Computed values

orthorhombic As2Ga7N2P3 (space group Imm2) | PBEsol | a-axis length 3.716 Å | lattice parameter b 3.717 Å | c-axis lattice parameter 36.32 Å | calculated density 5.025 g cm⁻³ | mean nearest-neighbour (NN) spacing 2.230 Å
InGaPAs (space group P3m1), -1% uniaxial strain along [0001] | PET-OMat-S (machine-learned potential) | lowest zone-centre optic mode frequency (negative when imaginary) 48.80 cm-1
phenacite-type Ge3N4, under biaxial strain of +2% in the (0001) plane, other dimensions fixed | PBE | me* 0.20 m0
cubic Ba2O6TiZr (space group Fm-3m) | PBE | enthalpy of formation -3.19 eV/atom
trigonal Ba4Cr5O14Sr (space group P-3m1) | PBE+U | enthalpy of formation -2.64 eV/atom
fcc Au | r2SCAN | bulk elastic modulus 155 GPa; vs experiment: bulk modulus = 180 GPa (fcc)
LiCu3Al4O8 (space group C2) | PBE | me* 0.64 m0
rhombohedral ordered Si0.5Ge0.2Sn0.3 (space group R3m), -4.5% equibiaxial strain in (0001) | PBEsol | average DOS within approximately ±0.2 eV of the Fermi level 0.302 states/eV per atom | average in-plane normal stress (+ tensile, − compressive) -4.204 GPa
orthorhombic Ca2O4Pb (space group Pbam) | r2SCAN | a-axis length 5.853 Å | lattice parameter b 9.791 Å | c-axis lattice parameter 3.398 Å | calculated density 5.993 g cm⁻³ | mean nearest-neighbour (NN) spacing 2.227 Å; vs experiment: a = 5.836, b = 9.745, c = 3.381 Å (on the paper's own axes)
tetragonal Li4O10PbSiTi2 (space group P-4m2) | r2SCAN | theoretical bandgap 2.31 eV
trigonal GeHfO4 (space group P-3m1), ordered P3m1 structure with 25% unlike-atom pairs | SevenNet-0 (machine-learned potential) | total energy with respect to the P-6m2-ordered phase 106.0 meV/atom
ScIn2AlO6 (space group R3) | MACE-MPA-0 (machine-learned potential) (remark: without LO-TO splitting) | ω_max(Γ) 616 cm-1
tetragonal O4Sn3Zn (space group P4mm), at a pressure of 2 GPa | rev-vdW-DF2 | change in cell volume -6.864 %
tetradymite-type Sb2SeTe2, +2.25% equibiaxial strain in (0001) | PBE+D3(BJ) | theoretical bandgap 0.00 eV; vs experiment: unstrained Sb2SeTe2 (R-3m): band gap = 0.34 eV (296 K, optical transmission)
trigonal Cu2GaInO4 (space group P-3m1) | HSE06 | theoretical bandgap 1.93 eV
trigonal PbS2Zn (space group P3m1) | PET-MAD-S 1.6 (machine-learned potential) | lowest zone-centre optic mode frequency (negative when imaginary) 29.58 cm-1
hexagonal Mg2Ni, +1.2% equibiaxial strain in (11-20) | EAM (force field) (remark: doubtful: it relaxed to a cell whose proportions differ from the given one's by over 8%) | atomic volume 19.4 Å^3/atom; vs experiment: unstrained Mg2Ni (P6222): volume = 17.25 Å³/atom (diffraction)
NaLuS2 (space group R-3m), +1.5% uniaxial strain along [1-100] | r2SCAN | a-axis length 3.929 Å | c-axis lattice parameter 19.70 Å | calculated density 5.000 g cm⁻³ | mean nearest-neighbour (NN) spacing 2.742 Å | distance from sodium to the closest atom in its first coordination shell 2.885 Å | distance from Na to its farthest first-shell neighbor 2.906 Å; vs experiment: unstrained NaLuS2 (R-3m): a = 3.891, c = 19.85 Å (300 K, diffraction)
tetragonal Si2Ta (space group I4/mmm) | PET-MAD-S 1.6 (machine-learned potential) | atomic volume 14.3 Å^3/atom; vs experiment: Si2Ta (P6422): volume = 14.47 Å³/atom (diffraction)
orthorhombic Ge6Ti2W (space group C222), under biaxial strain of +3% in the (001) plane, other dimensions fixed | r2SCAN | mean nearest-neighbour (NN) spacing 2.653 Å | distance from tungsten to the closest atom in its first coordination shell 2.669 Å | distance from W to its farthest first-shell neighbor 2.925 Å
Na2In2GeS6 (space group Cc), +2.25% uniaxial strain along [100] | mBJ | theoretical bandgap 3.42 eV; vs experiment: unstrained Na2In2GeS6 (Cc): band gap = 3.17 eV (powder, 298 K, UV-vis diffuse reflectance)
O2Ti(B) (space group C2/m), +2.4% equibiaxial strain in (010) | PBEsol | distance from Ti to its farthest first-shell neighbor 2.200 Å | strain along the (010) plane normal -1.913 %
monoclinic GePdPtSi (space group Pm) | PBEsol | atomic volume 15.4 Å^3/atom
cubic CoF6Zr | LDA | atomic volume 15.5 Å^3/atom; vs experiment: volume = 15.93 Å³/atom (diffraction)
S2Zr, two-dimensional structure | PBE | mean nearest-neighbour (NN) spacing 2.574 Å | thickness t measured between outermost atomic centres 2.899 Å | a-axis length 3.684 Å | mean bond length between the Zr site and its 6 nearest neighbours 2.574 Å
hexagonal Ni2RhTi (space group P63/mmc) | PBE | magnetization M 0.00 Bohr magnetons per atom
alpha-CrO4Sr2 (space group I4/mmm) | r2SCAN | magnetization M 0.29 Bohr magnetons per atom
orthorhombic RuS2 (space group Pnnm) | PBE | theoretical bandgap 0.69 eV; vs experiment: RuS2 (Pa-3): band gap = 1.4 eV
hexagonal ReSSe (space group P63mc), at a pressure of 2 GPa | LDA | average DOS within approximately ±0.2 eV of the Fermi level 0.700 states/eV per atom
tetragonal CaO6SnSrTi (space group I-4), under biaxial strain of -1.5% in the (100) plane, other dimensions fixed | PBE | E(ε) − E(0) 7.560 meV/atom | average in-plane normal stress (+ tensile, − compressive) -6.305 GPa
PdNi3Si4 (space group Pm) | MACE-MPA-0 (machine-learned potential) | bulk elastic modulus 159 GPa
tetragonal NbO4Y (space group P-4m2), at a pressure of 6 GPa | rVV10 | theoretical bandgap 1.67 eV; vs experiment: NbO4Y (monoclinic fergusonite, C2/c) at ambient pressure: band gap = 4.56 eV (powder, 300 K, diffuse reflectance)